Benchmark for DyTiSi (P4/nmm)

### Lattice constant c
| source | value | notes |
|---|---|---|
| PBE | 7.584 Å | calculated |
| measured | 7.545 Å | powder X-ray diffraction |

### Lattice constant a
| source | value | notes |
|---|---|---|
| PBE | 4.059 Å | calculated |
| measured | 4.025 Å | powder X-ray diffraction |